Simulation summary

At the PBE level, SnGeSi$_4$ (space group P3m1) (-1.5% uniaxial strain along [1-100]) shows a lowest optical phonon at the zone centre (negative if imaginary) of 59.25 cm⁻¹.
At the PBE level, rutile TiO2 (space group P42/mnm) shows a lattice constant a of 4.647 Å, a lattice constant c of 2.968 Å, a density of 4.139 g/cm³ and a mean distance to the nearest neighbour of 1.961 Å. When it is measured, a = 4.6, c = 2.94 Å (rutile type) and the density is 4.17 g/cm³ (rutile, given as specific gravity).
According to LDA, WMoSe$_2$Te$_2$ (space group P-6m2) (remark: doubtful) has an electron effective mass of 0.70 m_e.
At the GFN1-xTB (tight binding) level, Ga$_6$NAs$_5$ (space group P3m1) shows a shear modulus (Hill average) of 26.62 GPa, a Young's modulus (Hill average) of 69.71 GPa, an elastic constant C11 of 97.90 GPa, an elastic constant C12 of 51.68 GPa, an elastic constant C13 of 31.64 GPa and an elastic constant C33 of 122.7 GPa.
According to PBEsol, In$_3$GaAl$_2$Sb$_6$ (space group P-4m2) (+2% biaxial strain in the (001) plane, other dimensions held) (remark: without LO-TO splitting) has a highest zone-center phonon of 297 cm-1.
According to PET-OMat-S+D3(BJ) (machine-learned potential), ZrOS (space group P213) has a bulk modulus of 137 GPa.
According to revPBE+D3, CdZnO2 (space group P-4m2) has a calculated smallest direct gap of 0.215 eV.
According to rSCAN, Cd$_3$BiNAs$_2$ (space group P-6m2) (at 3 GPa) has a density of states within about 0.2 eV of the Fermi level of 0.160 states/eV per atom.
At the PBEsol level, Al$_2$NP (space group P3m1) (+2.4% biaxial strain in the (0001) plane, other dimensions held) shows a lowest optical phonon at the zone centre (negative if imaginary) of 147.4 cm⁻¹.
At the PBE level, TaNbWC$_3$ (space group P-62c) shows a density of states within about 0.4 eV of the Fermi level of 0.451 states/eV per atom and an energy relative to the P-6 order of 5.899 meV/atom.
According to PBE, zirconium silicate (space group I-4m2) has a volume of 11.7 Å³/atom. In the lab, ZrSiO4 (I41/amd) shows a volume of 10.86 Å³/atom (diffraction).
At the RPBE+D3 level, Hg$_4$TeSe$_3$ (space group P-43m) (+1% biaxial strain in the (001) plane) shows a calculated band gap of 0.00 eV.